Computed values

Ni4In3 (I4/mmm) by MACE-MPA-0 (machine-learned potential) (remark: doubtful: it relaxed to a cell whose proportions differ from the given one's by over 8%) => elastic stiffness constant C44 29.56 GPa, νH 0.410
P2S3 (P21/m) by DFT (LDA) => cell volume per atom 18.8 Å3/atom
Pd2AuTe6 (P-31m) by DFT-PBEsol => cell volume per atom 24.4 Å3/atom
MgIn2S4 (P63mc) by r²SCAN+D4 => theoretical bandgap 0.97 eV
C8H6N2O2Se4 (P-1) by rVV10 => cell volume per atom 13.0 Å3/atom
Ti4Mo3 (C2/m), +3% biaxial strain in the (100) plane, other dimensions held by DFT-r2SCAN => ⟨dNN⟩ 2.689 Å, minimum distance from Mo to its nearest neighbors 2.620 Å, longest center-to-vertex distance in the Mo coordination polyhedron 2.837 Å
ScTaPt4Ga2 (P-6m2), at 3 GPa by optB88-vdW => theoretical bandgap 0.00 eV
Ti3SnN (Cmcm) by DFT-r2SCAN (remark: without LO-TO splitting) => ω_max(Γ) 598 cm^-1
In4Al3NAs6 (R3m), +3% (0001) biaxial strain by GAM => cell volume per atom 27.0 Å3/atom
Cu2CrSiSe4 (Pmn21), +1.2% biaxial strain in the (100) plane by DFT-r2SCAN => lattice constant a 7.958 Å, b-axis lattice constant 6.599 Å, unit-cell edge length c 6.638 Å, density 4.983 g/cm^3, ⟨dNN⟩ 2.355 Å, minimum distance from Si to its nearest neighbors 2.297 Å
Ti2Pt6B (Fm-3m) by MACE-MPA-0 (machine-learned potential) => VRH shear modulus G 32.48 GPa, VRH-averaged elastic modulus E 92.64 GPa, elastic stiffness constant C11 296.7 GPa, elastic stiffness constant C12 164.4 GPa, elastic stiffness constant C44 19.30 GPa, νH 0.426
perfluoropentacene (C22F14) (P2_1/c), -1% (010) biaxial strain by DFT (LDA) => theoretical minimum vertical band gap 0.603 eV [experimental value: C22F14 (P21/c): band gap 2.5 eV (film, 10 nm)]
BaLuCuFeO5 (P4mm) by DFT-PBEsol (remark: not the ground state) => magnetic moment 0.48 μB per atom
MgIrAgIn (P-42m) by MS-PBEl (remark: doubtful: it includes the strain energy of another functional's geometry) => energy relative to the F-43m ordering -6.838 meV per atom
SiSTe (P2/m) by r²SCAN+rVV10 => Debye temperature ΘD from the average sound velocity 206.8 K
MgScPt2Ga2 (P-3m1) by r²SCAN-L => N(E) within ~0.2 eV of EF 0.435 states/eV per atom